Computed values

## Sn2SSeTe2 (space group P3m1)
rev-vdW-DF2 results
volume per atom: 28.5 A^3/atom

## N₃Nb₂Ta (space group P2/m)
DFT-PBEsol results
volume per atom: 10.5 A^3/atom

## LiAgMn2O4 (space group P2/m), spins ferromagnetic
DFT-PBE results
volume per atom: 11.2 A^3/atom

## Li₅O₅Ta (space group C2/m)
PET-MAD-S 1.6 (machine-learned potential) results
volume per atom: 9.7 A^3/atom

## Mo₂ReS₈W (space group Pmm2)
GFN1-xTB (tight binding) results
remark: doubtful: it relaxed to a cell whose proportions differ from the given one's by over 8%
volume per atom: 17.4 A^3/atom

## boron trichloride (space group P6₃/m)
WC results
volume per atom: 24.4 A^3/atom
lab value: volume 26.21 Å³/atom (diffraction)

## GeSi₃Sn₂ (space group I4̄m2), at 2 GPa
DFT-PBEsol results
volume per atom: 24.3 A^3/atom

## AlAs₃GaIn (space group P3m1)
PET-OMat-S (machine-learned potential) results
volume per atom: 25.6 A^3/atom

## Ga₂InN₄Y (space group P4̄2m)
DFT-PBEsol results
volume per atom: 13.8 A^3/atom

## Co3ZnSi5 (space group P3m1), +1.2% biaxial strain in the (0001) plane
PET-OMAD-S (machine-learned potential) results
volume per atom: 13.0 A^3/atom

## CoCuNi (space group P3m1)
PET-OMat-S (machine-learned potential) results
volume per atom: 11.1 A^3/atom

## SiTa₂V₃ (space group P6₃/mmc), +1.5% equibiaxial strain in (0001)
DFT (r2SCAN) results
volume per atom: 14.8 A^3/atom

## AgInLa₂Sb₄ (space group P4̄m2), at 3 GPa
PET-MAD-S 1.6 (machine-learned potential) results
volume per atom: 26.6 A^3/atom

## PSbSiZn (space group Pmm2)
PET-MAD-S 1.6 (machine-learned potential) results
volume per atom: 22.9 A^3/atom

## SnPbSi2Ge4 (space group I-4), -1% biaxial strain in the (001) plane
DFT (r2SCAN) results
volume per atom: 24.9 A^3/atom

## CuNiPt (space group F4̄3m)
DFT-PBEsol results
volume per atom: 14.2 A^3/atom

## KO₄TiY (space group P4/nmm)
MACE-MPA-0 (machine-learned potential) results
volume per atom: 13.9 A^3/atom

## ordered InGa₀.₅Al₀.₅S₃ (space group R3), R3 atomic arrangement with 50% mixed pairs
PET-OMat-S (machine-learned potential) results
volume per atom: 20.5 A^3/atom

## Hf₅N₆Zr (space group P6̄m2)
AM05 results
volume per atom: 11.5 A^3/atom

## CdCu₂O₄Sn (space group C2/m), -0.75% equibiaxial strain in (001)
DFT-PBE results
volume per atom: 14.3 A^3/atom

## B₄GaN₄P (space group R3m)
DFT (LDA) results
volume per atom: 7.9 A^3/atom

## HgPSe₃ (space group C2/m), +1% equibiaxial strain in (001)
PET-MAD-S 1.6+D3(BJ) (machine-learned potential) results
volume per atom: 25.6 A^3/atom
lab value: unstrained HgPSe3 (C2/c): volume 25.06 Å³/atom (diffraction)

## AlAsO4 (space group P3121)
SevenNet-0+D3(BJ) (machine-learned potential) results
volume per atom: 13.6 A^3/atom
lab value: volume 13.61 Å³/atom (173 K, diffraction)

## ordered Ga₀.₅Al₀.₅As (space group Cm), -1% equibiaxial strain in (001)
GFN1-xTB (tight binding) results
volume per atom: 22.6 A^3/atom

## thallium tellurite (space group C2/m)
SevenNet-l3i5 (machine-learned potential) results
volume per atom: 23.2 A^3/atom
lab value: Tl2TeO3 (Pban): volume 20.17 Å³/atom (298 K, diffraction)

## ordered Mg₀.₅Zn₀.₅Te (space group Pm)
DFT-PBE results
volume per atom: 31.8 A^3/atom

## ordered Ge₀.₃₇₅Si₀.₆₂₅ (space group Pmm2), +1% equibiaxial strain in (001)
DFT (r2SCAN) results
volume per atom: 21.3 A^3/atom

## 3R-tungsten disulfide (space group R3m)
GFN1-xTB (tight binding) results
volume per atom: 16.9 A^3/atom
lab value: volume 17.74 Å³/atom (diffraction)

## baddeleyite-type NOTa, +3% uniaxial strain parallel to [100]
SevenNet-l3i5 (machine-learned potential) results
volume per atom: 11.0 A^3/atom
lab value: unstrained NOTa (P21/c): volume 10.76 Å³/atom (diffraction)

## HfS₄Sn (space group P3̄m1)
rev-vdW-DF2 results
volume per atom: 22.5 A^3/atom

## hexagonal silver oxide
PBE+D3+SOC results
volume per atom: 14.2 A^3/atom
lab value: Ag2O (Pn-3m): volume 17.50 Å³/atom (diffraction)

## Mo₂NbS₈W (space group Pmm2)
PBE+D3(BJ) results
volume per atom: 17.6 A^3/atom